When MgCd4ZnTe6 in Cm, No. 8 (+1% biaxial strain in the (001) plane) is calculated with HSE06@PBE, the calculated band gap is 1.6 eV.

We ran PBE+D3(BJ) on wurtzite CuCl and found that its elastic constant C33 is 86.01 GPa, its elastic constant C44 is 7.68 GPa, its Poisson's ratio (Hill average) is 0.431, its longitudinal speed of sound in a polycrystal is 3.981 km/s, its transverse speed of sound in a polycrystal is 1.386 km/s and its elastic Debye temperature is 175.4 K. Measurements on CuCl (sphalerite, F-43m) find a Debye temperature of 240 K (300 K). Measurements on CuCl (zincblende, F-43m) find a Poisson's ratio of 0.396 (Hill average from single-crystal stiffnesses, ultrasonic pulse), a longitudinal speed of sound of 3.512 km/s (Hill average from single-crystal stiffnesses, ultrasonic pulse) and a transverse speed of sound of 1.456 km/s (Hill average from single-crystal stiffnesses, ultrasonic pulse).

We ran DFT (LDA) on WMoTe4 in P-6m2, No. 187 and found that its energy of formation is -0.1 eV per atom.

When CuAl2 in I4/mmm, No. 139 (on the lattice of RuAl2) is calculated with DFT-r2SCAN, the density of states within about 0.2 eV of the Fermi level is 0.394 states/eV per atom, the mean Fermi velocity is 10.30 10⁵ m/s, the elastic constant C11 is 82.45 GPa, the elastic constant C12 is 147.4 GPa, the elastic constant C13 is 141.9 GPa and the elastic constant C33 is 128.8 GPa.

We ran DFT (LDA) on theta-Ni2Si in P6_3/mmc, No. 194 and found that its density of states within about 0.2 eV of the Fermi level is 0.534 states/eV per atom.

When Sr2SnS4 in Ama2, No. 40 (-2% uniaxial strain along [100]) is calculated with PET-OMAD-S (machine-learned potential), the volume is 26 Å³ per atom. As measured, unstrained Sr2SnS4 (Ama2) has a volume of 26.61 Å³/atom (diffraction).

We ran DFT (LDA) on MnCuAl2 in P4/mmm, No. 123 and found that its density of states within about 0.2 eV of the Fermi level is 0.422 states/eV per atom, its mean Fermi velocity is 4.348 10⁵ m/s, its spin polarisation near the Fermi level is -11.29 % and its largest spin moment on one atom is 2.219 μB.

When NbVO4 in Cmmm, No. 65 is calculated with rSCAN (remark: not the ground state), the calculated band gap is 0.0 eV.

When TiSiC2 in P3m1 (+1% biaxial strain in the (0001) plane) is calculated with DFT (LDA), the mean electron mass is 0.84 electron masses.

When Pb2OF5 in C2/m is calculated with SevenNet-0 (machine-learned potential), the energy of formation is -1.8 eV per atom.

We ran DFT-PBEsol on a 2D form of In6TeS5 (+1.5% uniaxial strain along a shortest lattice vector, other dimensions held) and found that its energy relative to the unstrained cell is 0.917 meV/atom and its uniaxial stress, positive in tension is 0.864 N/m.

When Hf5C4N in R-3m, No. 166 (+2.4% biaxial strain in the (0001) plane) is calculated with DFT-r2SCAN, the volume is 13 Å³ per atom.

When infinite-layer SrFeO2 (no spin) is calculated with optB88-vdW, the volume is 13 Å³ per atom. When SrFeO2 (P4/mmm) is measured, the volume is 13.84 Å³/atom (diffraction).

We ran DFT-PBEsol on Hf5AlSiC3 in R3m (-1% biaxial strain in the (0001) plane) and found that its lattice constant a is 3.225 Å, its lattice constant c is 49.51 Å, its density is 10.99 g/cm³, its mean distance to the nearest neighbour is 2.367 Å, its shortest distance from Al to its first shell of neighbours is 2.981 Å and its longest distance from Al to its first shell of neighbours is 3.225 Å.

We ran MACE-MPA-0 (machine-learned potential) on TaCuAl in Cmmm, No. 65 and found that its volume is 15 Å³ per atom.

We ran DFT-PBEsol on Ag2InSn in P3m1, No. 156 (-2% biaxial strain in the (0001) plane) and found that its energy relative to the unstrained cell is 3.964 meV/atom and its mean in-plane stress, positive in tension is -1.595 GPa.

We ran DFT (LDA) on GeSi7 in Pmm2, No. 25 (+4.5% shear strain between [100] and [010]) and found that its energy relative to the unstrained cell is 6.255 meV/atom and its shear stress is 2.248 GPa.

When ThAu2 in P6/mmm, No. 191 (at 3 GPa) is calculated with DFT-PBEsol (remark: doubtful), the mean Fermi velocity is 4.545 10⁵ m/s.

We ran DFT-PBEsol on PdAg3 in Cmmm, No. 65 and found that its density of states within about 0.2 eV of the Fermi level is 0.327 states/eV per atom.

When GeSi3 in P-4m2 (-1% biaxial strain in the (100) plane) is calculated with Tersoff (force field), the lowest optical phonon at the zone centre (negative if imaginary) is 207.2 cm⁻¹.

We ran MACE-MPA-0 (machine-learned potential) on Ag2InGaO4 in P2/m, No. 10 and found that its energy of formation is -1.3 eV per atom.

When In2GaAlSe6 in Cm, No. 8 is calculated with DFT-PBEsol, the energy of formation is -0.5 eV per atom.

We ran DFT-PBE on PtNiSi2 in Pmn2_1, No. 31 (+2.25% uniaxial strain along [010]) and found that its density of states within about 0.2 eV of the Fermi level is 0.301 states/eV per atom, its energy relative to the unstrained cell is 3.193 meV/atom and its uniaxial stress, positive in tension is 3.241 GPa.

When CuBiOTe in P4/nmm, No. 129 is calculated with MS2, the volume is 19 Å³ per atom.